Simulation summary

At the DFT (PBE) level, RuNiSi4 (space group P4/mmm, #123) (remark: doubtful) shows a density of states N(E) averaged over approximately E_F ± 0.4 eV of 0.326 states/eV per atom.
At the DFT (PBEsol) level, the (010) surface of Ta2AsP (space group Imm2) (5.1 Å film) (remark: doubtful: it includes the strain energy of another functional's geometry) shows a surface energy per unit area of 2.84 J/m^2.
According to DFT (PBEsol), the (10-11) surface of GeSb2Se2Te2 (space group R-3m, #166) (11.0 Å film) has a surface energy per unit area of 0.29 J/m^2.
According to DFT (PBE), a neutral Ni monovacancy (VNi) in Ni2B (space group I4/mcm, #140) (24-atom cell, Ni-rich) has a formation energy E_f of 1.56 eV.
At the AM05 level, N replacing C (NC) in Nb2CAs MAX phase (space group P63/mmc, #194) (12.5% N) shows a density of states N(E) averaged over approximately E_F ± 0.4 eV of 0.376 states/eV per atom.
At the HSE03 level, a neutral In monovacancy (VIn) in InBiO3 (space group R32, #155) (30-atom cell) shows a calculated maximum gap around the Fermi energy of 1.234 eV and a calculated energy of the lowest unoccupied state relative to the highest occupied state of 0.000 eV.
At the DFT (PBE) level, the (010) surface of AlAu (space group P21/m, #11) (7.0 Å film) shows a surface energy per unit area of 0.99 J/m^2.
At the r2SCAN meta-GGA level, the (10-10) surface of CdPbSSe (space group P63mc, #186) (3.6 Å film) shows an ionization potential (IP) of 5.28 eV.
According to DFT (PBEsol), a neutral Cu monovacancy (VCu) (next to 12 Cu) in NiCu7 (space group Fm-3m, #225) (32-atom cell) has a mean outward displacement of first-shell atoms from the defect site of -0.031 Å and a greatest distance moved by any host atom of 0.031 Å.
At the vdW-DF-cx level, the (11-20) surface of AlScN2 (space group R3m, #160) (9.7 Å film) shows an ionization potential (IP) of 4.04 eV.
At the r2SCAN meta-GGA level, a neutral Ga monovacancy (VGa) (site 2 of 3) in Ga3InS4 (space group P3m1, #156) (32-atom cell) shows a net spin magnetisation per cell of 0.957 μB and a maximum local spin moment of 0.090 μB.
At the DFT (PBE) level, a (11-20) thin film of NiAs (about 7 Å thick, with Co for the outermost Ni) shows a calculated band gap of 0.00 eV.
According to HSE06@PBE, the (100) surface of GeSiO4 (space group Pmn21, #31) (4.2 Å film) has a CBM depth below vacuum of 6.68 eV.
At the DFT (PBE) level, CsCl-type AlFe shows a V/N of 12.0 Å³ per atom. Experimentally, AlFe (Pm-3m) has a volume of 12.32 Å³/atom (diffraction).
According to DFT (PBEsol), the (11-20) surface of Ni2Pd (space group P-3m1, #164) (3.9 Å film) (remark: doubtful) has a density of states N(E) averaged over approximately E_F ± 0.2 eV of 1.786 states/eV per atom.
At the DFT (PBEsol) level, the (110) surface of chalcopyrite CuInSe2 (space group I-42d) (6.1 Å film) shows an average nearest-neighbor distance of 2.402 Å, a z_max − z_min of the slab's atomic positions of 4.488 Å and a shortest interatomic distance d_min of 2.324 Å.
According to DFT (PBE), the (001) surface of monazite-type CrSrO4 (6.9 Å film) (remark: doubtful) has a calculated direct gap E_g,dir of 2.533 eV.
At the DFT-LDA level, the (010) surface of Mo3NbTaTi (space group Cmm2, #35) (4.5 Å film) shows a density of states N(E) averaged over approximately E_F ± 0.2 eV of 1.094 states/eV per atom.
At the DFT (PBE) level, the (001) surface of Na3AsS4 (space group P-421c, #114) (10.8 Å film) shows an ionization potential (IP) of 5.98 eV.
According to DFT (PBEsol), the (10-10) surface of CuTa (space group R-3m, #166) (5.6 Å film) has a surface energy per unit area of 2.12 J/m^2.
According to DFT (PBE), a (010) thin film of ScBaGeSi (about 8 Å thick (on the ordered crystal's own axes), with Sn for the outermost Ge) has a density of states N(E) averaged over approximately E_F ± 0.2 eV of 0.782 states/eV per atom.
According to DFT (PBE), NbAs2 (space group C2/m, #12) has a length of lattice vector a of 9.448 Å, a unit cell dimension b of 3.415 Å, a c-axis lattice parameter of 7.873 Å, a theoretical density of 7.290 g/cm^3, an average nearest-neighbor distance of 2.630 Å and an angle β between the conventional lattice vectors a and c of 119.4 °. In experiments on it, a = 9.356, b = 3.383, c = 7.797 Å (powder X-ray diffraction, on the paper's own axes) and the density is 7.41 g/cm³ (monoclinic).
According to PET-OMat-S (machine-learned potential), rock-salt LaP has an E_form of -1.59 eV per atom. In experiments on it, the formation enthalpy is -72.2 kcal/mol (NaCl type).
At the DFT (PBE) level, MoZrS4 (space group Cm, #8) (remark: doubtful) shows a density of states N(E) averaged over approximately E_F ± 0.4 eV of 0.193 states/eV per atom.